Computed values

## SnSi2CGe2 [P3m1]
rev-vdW-DF2 results
electronic DOS in a window of about ±0.2 eV centered on the Fermi energy: 0.267 states/eV per atom

## B2 nickel monoaluminide [Pm-3m], +2% [111] uniaxial strain
DFT-PBE results
electronic DOS in a window of about ±0.2 eV centered on the Fermi energy: 0.427 states/eV per atom
mean carrier speed at the Fermi energy: 6.925 10⁵ m/s
energy relative to the unstrained structure: 4.108 meV per atom
uniaxial stress (tension positive): 5.332 GPa

## L12 Fe3Pt, +2.4% biaxial strain in (001), no Poisson relaxation
WC results
electronic DOS in a window of about ±0.2 eV centered on the Fermi energy: 1.094 states/eV per atom
mean carrier speed at the Fermi energy: 3.137 10⁵ m/s
spin polarisation near the Fermi level: -65.21 %
highest spin moment of any atom: 2.808 μ_B
experiment: unstrained Fe3Pt (ordered fcc, Pm-3m): ordered moment = 2.7 μB (for Fe)

## Pb2GaVO6 [P4/mmm]
DFT-PBEsol results
remark: doubtful: the k-mesh, or the interpolation on it, may be too coarse
electronic DOS in a window of about ±0.2 eV centered on the Fermi energy: 0.062 states/eV per atom

## VWSe4 [P-6m2], constrained to the TaWSe4 lattice
PBE+D3(BJ) results
electronic DOS in a window of about ±0.2 eV centered on the Fermi energy: 0.254 states/eV per atom
spin polarisation near the Fermi level: -45.36 %
highest spin moment of any atom: 0.887 μ_B

## PtPb [P63/mmc]
DFT-r2SCAN results
electronic DOS in a window of about ±0.2 eV centered on the Fermi energy: 0.461 states/eV per atom
mean carrier speed at the Fermi energy: 8.461 10⁵ m/s

## RuCo7 [P4/mmm]
WC results
electronic DOS in a window of about ±0.2 eV centered on the Fermi energy: 1.435 states/eV per atom
spin polarisation near the Fermi level: -28.00 %
highest spin moment of any atom: 1.690 μ_B

## TiNbAl6 [Cmmm], uniaxial strain ∥ [100]: -1.5%, transverse dimensions constant
DFT-PBEsol results
electronic DOS in a window of about ±0.2 eV centered on the Fermi energy: 0.305 states/eV per atom
energy relative to the unstrained structure: 3.596 meV per atom
uniaxial stress (tension positive): -4.910 GPa

## NiFe [R-3m]
DFT-PBE results
electronic DOS in a window of about ±0.2 eV centered on the Fermi energy: 0.901 states/eV per atom
mean carrier speed at the Fermi energy: 3.457 10⁵ m/s
spin polarisation near the Fermi level: -44.91 %
highest spin moment of any atom: 2.383 μ_B
experiment: Fe0.5Ni0.5 (alloy, Fm-3m): ordered moment = 2.54 μB (single crystal, for Fe, 300 K, disordered, neutron scattering)

## Nb3Au [Pm-3n], on the lattice of Nb3Rh
DFT-PBE results
electronic DOS in a window of about ±0.2 eV centered on the Fermi energy: 1.384 states/eV per atom

## WMo2 [C2/m], +2% biaxial strain in (001), no Poisson relaxation
DFT-PBE results
electronic DOS in a window of about ±0.2 eV centered on the Fermi energy: 0.556 states/eV per atom

## silver chromium diselenide [R3m], constrained to the AgCrS2 lattice
DFT-PBEsol results
electronic DOS in a window of about ±0.2 eV centered on the Fermi energy: 0.186 states/eV per atom
mean carrier speed at the Fermi energy: 2.555 10⁵ m/s
spin polarisation near the Fermi level: 7.96 %
highest spin moment of any atom: 2.736 μ_B
experiment: unstrained AgCrSe2 (layered R3m, ordered Ag): ordered moment = 2.58 μB (for Cr, 1.5 K, neutron powder diffraction)

## MoNb2CN2 [P3m1]
DFT-r2SCAN results
electronic DOS in a window of about ±0.2 eV centered on the Fermi energy: 0.515 states/eV per atom

## NiAg2Al3 [P4/mmm], +1.5% biaxial strain in (001), no Poisson relaxation
DFT-PBE results
electronic DOS in a window of about ±0.2 eV centered on the Fermi energy: 0.310 states/eV per atom
energy relative to the unstrained structure: 4.790 meV per atom
average in-plane stress (tensile positive): 3.308 GPa

## MnCoPt3Pd3 [P-4m2], constrained to the MnCoPt3Ni3 lattice
WC results
electronic DOS in a window of about ±0.2 eV centered on the Fermi energy: 1.161 states/eV per atom
spin polarisation near the Fermi level: -23.04 %
highest spin moment of any atom: 3.571 μ_B

## RhPt [P4/mmm], (110) in-plane biaxial strain of -1.6%
PW91 results
electronic DOS in a window of about ±0.2 eV centered on the Fermi energy: 1.672 states/eV per atom

## MgPd3 [Cmmm]
DFT-PBE results
electronic DOS in a window of about ±0.2 eV centered on the Fermi energy: 0.671 states/eV per atom

## Ba2ZrTaO6 [P4/mmm]
DFT-PBEsol results
electronic DOS in a window of about ±0.2 eV centered on the Fermi energy: 0.188 states/eV per atom
shear modulus (VRH average): 100.0 GPa
Young's modulus E in the Hill approximation: 252.6 GPa
single-crystal elastic constant C11: 360.4 GPa
single-crystal elastic constant C12: 90.21 GPa
single-crystal elastic constant C13: 86.25 GPa

## CrTaSe4 [Cmmm]
DFT-PBEsol results
electronic DOS in a window of about ±0.2 eV centered on the Fermi energy: 0.444 states/eV per atom
spin polarisation near the Fermi level: 41.18 %
highest spin moment of any atom: 2.561 μ_B

## LiHg3O2 [R-3m]
DFT-PBEsol results
electronic DOS in a window of about ±0.2 eV centered on the Fermi energy: 0.240 states/eV per atom

## NbSiC2 [R3m], +1.5% [1-100] uniaxial strain
DFT-PBE results
electronic DOS in a window of about ±0.2 eV centered on the Fermi energy: 0.444 states/eV per atom
mean carrier speed at the Fermi energy: 3.471 10⁵ m/s

## TiVGe4 [F222], (001) in-plane biaxial strain of -0.8%
DFT-r2SCAN results
electronic DOS in a window of about ±0.2 eV centered on the Fermi energy: 0.380 states/eV per atom

## In2SbAlN4 [I-4], constrained to the In2GaAlN4 lattice
PW91 results
electronic DOS in a window of about ±0.2 eV centered on the Fermi energy: 0.135 states/eV per atom

## Ti2CS2 [I4/mmm], +0.5% biaxial strain in the (001) plane
r2SCAN+rVV10 results
remark: doubtful
electronic DOS in a window of about ±0.2 eV centered on the Fermi energy: 0.207 states/eV per atom

## Pd4GeSi [P-6m2], at 3 GPa
SCAN results
electronic DOS in a window of about ±0.2 eV centered on the Fermi energy: 0.455 states/eV per atom

## Pb [Im-3m]
DFT-r2SCAN results
electronic DOS in a window of about ±0.2 eV centered on the Fermi energy: 0.564 states/eV per atom
mean carrier speed at the Fermi energy: 13.82 10⁵ m/s
direction-averaged Drude plasma frequency: 9.782 eV
ρ_0λ averaged over transport directions: 7.539 10⁻¹⁶ Ω m²
experiment: Pb (Fm-3m): plasma energy = 7.36 eV (Drude fit by eye to infrared optical constants)

## SnSi4C [P3m1]
DFT-PBEsol results
electronic DOS in a window of about ±0.2 eV centered on the Fermi energy: 0.264 states/eV per atom

## ZrCuSi2 [P4/nmm], -3% biaxial strain in (001), no Poisson relaxation
revPBE results
electronic DOS in a window of about ±0.2 eV centered on the Fermi energy: 0.391 states/eV per atom

## LiCuInS3 [Imm2]
DFT-PBE results
electronic DOS in a window of about ±0.2 eV centered on the Fermi energy: 0.421 states/eV per atom

## LaIn3 [Pm-3m]
DFT (LDA) results
electronic DOS in a window of about ±0.2 eV centered on the Fermi energy: 0.532 states/eV per atom
mean carrier speed at the Fermi energy: 5.838 10⁵ m/s

## C15 TaV2
DFT (LDA) results
electronic DOS in a window of about ±0.2 eV centered on the Fermi energy: 1.279 states/eV per atom

## tin disulfide [P63/mmc]
LDA (VWN) results
remark: doubtful
electronic DOS in a window of about ±0.2 eV centered on the Fermi energy: 0.207 states/eV per atom